First-principles data

formula, space group, case, expt., functional, remark, result
AlN, F-43m, at 3 GPa, "AlN (zinc blende, F-43m) at ambient pressure: electronic permittivity 4.2", PW91, -, "relative permittivity εr (electronic contribution, averaged over directions) 4.555"
DyK4Ni2Se6, #5, -, -, DFT-PBE, -, volume 29 Å^3/atom
AsGa4NP2, #160, -, -, DFT (r2SCAN), doubtful: it includes the strain energy of another functional's geometry, formation energy -0.3 eV per atom
ordered PbZr0.5Ti0.5O3, #99, -, "PbZr0.5Ti0.5O3 (alloy): bulk modulus 76 GPa (ceramic, sample possibly porous)", DFT (r2SCAN), -, incompressibility 108 GPa
graphite (C), P63/mmc, -, "shear modulus 9.7 GPa (graphite, polycrystal, 298 K, isotropic graphite, extrapolated to zero porosity), Young's modulus 1000 GPa (graphite, single crystal, whisker, tensile along whisker axis), C11 1060 GPa (graphite, velocity of sound), C12 180 GPa (graphite, single crystal, 293 K), C13 15 GPa (graphite, 298 K, highly ordered pyrolytic graphite, in air), C33 36.5 GPa", optB88-vdW, -, Hill shear modulus 119.0 GPa; E_Hill 288.2 GPa; second-order elastic constant C11 1033 GPa; second-order elastic constant C12 186.3 GPa; second-order elastic constant C13 -13.05 GPa; second-order elastic constant C33 68.57 GPa
TaNbRu6, P4/mmm, +0.75% biaxial strain in the (100) plane, -, PET-OMat-S (machine-learned potential), -, strain energy 1.562 meV per atom; average in-plane stress (σxx + σyy)/2 (tensile > 0) 2.227 GPa
BiGeInTe4, #119, -, -, DFT-PBEsol, without LO-TO splitting, highest phonon wavenumber at q = 0 (without LO–TO splitting) 121 cm⁻¹
Li2Mg4NiPt, #166, -, -, PW91, doubtful: it includes the strain energy of another functional's geometry, formation energy -0.4 eV per atom